Simulation summary

| crystal | space group | case | experimental value | method | remark | result |
|---|---|---|---|---|---|---|
| HgMnC₄N₄Se₄ | No. 82 | B-for-C substitution (B_C), site fraction 1/8 | - | HSE | doubtful: it relaxed to a cell whose proportions differ from the given one's by over 8% | calculated max. energy gap near EF 2.161 eV; calculated gap between the highest occupied and lowest unoccupied levels 2.161 eV; total spin magnetic moment of the cell 9 Bohr magnetons; largest local spin magnetic moment μ_spin 4.255 Bohr magnetons |
| Ga5AlP2As4 | P3m1 | - | - | DFT-LDA | - | calculated max. energy gap near EF 0.656 eV; calculated gap between the highest occupied and lowest unoccupied levels 0.656 eV |
| PbBa₂B₆O₁₂ | No. 148 | - | - | SCAN+rVV10 | - | calculated max. energy gap near EF 4.387 eV; calculated gap between the highest occupied and lowest unoccupied levels 4.387 eV |
| MnZnSiO₅ | No. 2 | neutral O vacancy defect (Vac_O) (site 5 of 5), 32-atom supercell | - | DD-r2SCANH | not the ground state; doubtful | calculated max. energy gap near EF 2.271 eV |
| ordered InP₀.₇₅As₀.₂₅ | No. 156 | - | - | r2SCAN0 | - | calculated max. energy gap near EF 1.949 eV; calculated gap between the highest occupied and lowest unoccupied levels 1.949 eV |
| MgCu2SiSe4 | Pmn21 | Hg substituting for Cu, 1 in 8 | - | GGA-PBEsol | - | calculated max. energy gap near EF 0.566 eV; calculated gap between the highest occupied and lowest unoccupied levels 0.000 eV |
| Hf3TiO8 | Pm | N substituting for O (site 4 of 8), 1 in 32 | - | HISS | doubtful: the cell isn't fully relaxed | calculated max. energy gap near EF 3.390 eV; calculated gap between the highest occupied and lowest unoccupied levels 3.390 eV; total spin magnetic moment of the cell 1 Bohr magnetons; largest local spin magnetic moment μ_spin 0.744 Bohr magnetons |
| TlHg₂LiS₄ | No. 121 | - | - | HSE | - | calculated max. energy gap near EF 1.317 eV; calculated gap between the highest occupied and lowest unoccupied levels 1.317 eV |
| ZrF4 | - | neutral F vacancy in a sheet, 40-atom cell | - | GGA-PBEsol | - | calculated max. energy gap near EF 5.766 eV; calculated gap between the highest occupied and lowest unoccupied levels 0.000 eV |
| NaH₂I | No. 11 | - | - | HSE06+D3(BJ) | - | calculated max. energy gap near EF 5.555 eV; calculated gap between the highest occupied and lowest unoccupied levels 5.555 eV |
| ordered Sc₀.₂₅In₀.₃₇₅Ga₀.₃₇₅N | No. 8 | - | - | HSE12s | - | calculated max. energy gap near EF 2.396 eV; calculated gap between the highest occupied and lowest unoccupied levels 2.396 eV |
| β-PtO2 | Pnnm | neutral O vacancy, 24-atom cell | PtO2 (P-3m1): band gap 1.8 eV (nanostructure, quoted from Jin et al.) | GW (G0W0@r2SCAN) | - | calculated max. energy gap near EF 0.803 eV; calculated gap between the highest occupied and lowest unoccupied levels 0.803 eV |